- Mo5V3 (space group Im-3m, cubic), neutral vacancy on the Mo sublattice (next to 8 Mo), 32-atom cell: r2SCAN+SOC density of states within about 0.4 eV of the Fermi level 0.751 states/eV per atom
- Ta7Se12 (space group C2/m, monoclinic), substitutional Br on the Se site (site 2 of 4), 1 in 24: HSE06+D3(BJ) substitution energy 0.74 eV
- ZrCu2Te3 (space group C2/m, monoclinic), substitutional P on the Te site (next to 2 Cu and 2 Zr), 1 in 12: N12 (remark: doubtful: it includes the strain energy of another functional's geometry) substitution energy 0.62 eV
- Mo3W2Nb2 (100) (space group C2/m, monoclinic), 14.9 Å film: r2SCAN+SOC density of states within about 0.2 eV of the Fermi level 0.648 states/eV per atom
- A15 AlMo3 (space group Pm-3n, cubic), substitutional Pb on the Al site, 1 in 8: DFT-PBEsol density of states within about 0.4 eV of the Fermi level 0.467 states/eV per atom
- Sn2Pb4SeTe5 (space group P3m1, trigonal), substitutional Sb on the Sn site (next to 3 Se and 3 Te), 1 in 6: DFT-HSE06 theoretical widest gap near the Fermi level 0.668 eV, theoretical gap between filled and empty levels 0.000 eV
- CrRu2 (space group C2/m), (100) surface, 18.5 Å film: DFT-r2SCAN surface energy 2.84 J/m2
- TiTaNb2Co8 (space group P3m1): r2SCAN+rVV10 (remark: doubtful) density of states within about 0.4 eV of the Fermi level 1.220 states/eV per atom, spin polarisation near the Fermi level -19.55 %, largest spin moment on one atom 1.748 μB
- InAlAu10Mn2 (space group I4/mmm, tetragonal): DFT-PBEsol (remark: doubtful: the cell and its end members may not have kept one structure) energy of mixing from MnAu5In and MnAu5Al in the P4/mmm structure 27.22 meV/atom
- La2Pd4Ga3Si (space group C222): optB88-vdW density of states within about 0.4 eV of the Fermi level 0.599 states/eV per atom
- Ga2Ti6As (10-10) (space group P-62m, hexagonal), 12.1 Å film: AM05 (remark: doubtful: it includes the strain energy of another functional's geometry) surface energy 2.40 J/m2
- GaBNP, substitutional Zn on the Ga site in a sheet, 1 in 8: DFT-PBEsol (remark: doubtful: the moment doesn't fit the electron count, so bands are partly filled on this k-mesh) theoretical widest gap near the Fermi level 1.243 eV, theoretical gap between filled and empty levels 0.000 eV
- Cd2MgSe3 (010) (space group Imm2, orthorhombic), 19.2 Å film: DFT-HSE06 mean distance to the nearest neighbour 2.592 Å, distance between the film's outermost nuclei 17.42 Å, shortest distance between two atoms 2.551 Å
- IrW (110) (space group P4/mmm, tetragonal), 11.7 Å film: DFT-r2SCAN theoretical band gap 0.00 eV
- Ti4Co3Pd (space group R-3m), neutral Pd vacancy, 32-atom cell: DFT-r2SCAN (remark: doubtful) density of states within about 0.4 eV of the Fermi level 0.810 states/eV per atom, spin polarisation near the Fermi level 18.71 %, net spin moment of the cell 7.927 μB, largest spin moment on one atom 1.606 μB
- V2CaO6 (space group C2/m, monoclinic): DFT-PBEsol lattice constant a 10.46 Å, lattice constant b 3.616 Å, lattice constant c 7.165 Å, β of the conventional cell 101.8 °; vs experiment: a = 10.063, b = 3.674, c = 7.04 Å (powder, synchrotron X-ray diffraction, on the paper's own axes)
- VO (100) (space group P4/nmm, tetragonal), 4.2 Å film: DFT-r2SCAN mean distance to the nearest neighbour 1.860 Å, distance between the film's outermost nuclei 2.791 Å, shortest distance between two atoms 1.833 Å
- Al5Rh4Ir (101) (space group P4/mmm, tetragonal), 11.7 Å film: DFT (LDA) work function 4.22 eV
- ZrMgK2Se2S2 (space group P2/m, monoclinic): DFT-r2SCAN theoretical band gap 1.31 eV
- TaW3S4Se4 (space group Cm), Sb substituting for Se (site 1 of 4), 25% Sb: DFT (LDA) density of states within about 0.4 eV of the Fermi level 0.257 states/eV per atom
- TaCr2MnO8 (100) (space group Cmmm, orthorhombic), 9.5 Å film: DFT-PBEsol (remark: not the ground state) net magnetic moment 0.67 μB/atom
- AlCoTi (space group I4mm, tetragonal), neutral vacancy on the Al sublattice, 27-atom cell: r2SCAN+rVV10 density of states within about 0.4 eV of the Fermi level 0.873 states/eV per atom
- Ti2ZnMnO6 (space group R3, rhombohedral), neutral antisite Zn on the Ti sublattice (site 2 of 2), 40-atom cell: DFT-HSE06 theoretical gap between filled and empty levels 1.704 eV, net spin moment of the cell 18 μB, largest spin moment on one atom 4.312 μB
- TlSe-type GaInTe2, substitutional Ni on the In site, 1 in 8: DFT-r2SCAN lattice constant a 8.415 Å, lattice constant c 6.771 Å, change in volume per atom -3.190 %
- WP2 (space group Cmc2_1, orthorhombic), substitutional Sb on the W site, 1 in 12: DFT-PBEsol density of states within about 0.4 eV of the Fermi level 0.250 states/eV per atom
- PdNiCo8Fe3 (space group Cm, monoclinic): SevenNet-0 (machine-learned potential) shear modulus (Hill average) 64.51 GPa, Young's modulus (Hill average) 173.3 GPa, highest zone-centre vibration of the computed cell 274.0 cm⁻¹, energy of mixing from Fe3Co8Ni2 and Fe3Co8Pd2 in the C2/m structure 6.688 meV/atom, Poisson's ratio (Hill average) 0.343, longitudinal speed of sound in a polycrystal 5.465 km/s
- NiZr4S8 (100) (space group C2/m, monoclinic), 12.5 Å film: PET-OMat-S (machine-learned potential) surface energy 1.21 J/m2
- Cu2AuPd2, (001) thin film, about 9 Å thick ({110} on the underlying tetragonal axes), with Pt for the outermost Pd: DFT-HSE06 work function 5.19 eV
- Ga2CoMg (space group P2_1/c, monoclinic): DFT-r2SCAN lattice constant a 5.113 Å, lattice constant b 7.186 Å, lattice constant c 7.970 Å, density 6.219 g/cm³, mean distance to the nearest neighbour 2.461 Å, β of the conventional cell 125.7 °; vs experiment: a = 5.151, b = 7.257, c = 8.026 Å (single crystal, single-crystal diffraction, on the paper's own axes)
- Zn4Ni2Y (space group P4_2/mnm, tetragonal): DFT-r2SCAN density of states within about 0.4 eV of the Fermi level 0.411 states/eV per atom
- BeHg3S4 (space group Cm), neutral H interstitial, 32-atom cell: DFT-PBEsol theoretical widest gap near the Fermi level 0.255 eV, theoretical gap between filled and empty levels 0.000 eV
- rock-salt YS (space group Fm-3m), (001) surface, 16.4 Å film: mBEEF work function 2.32 eV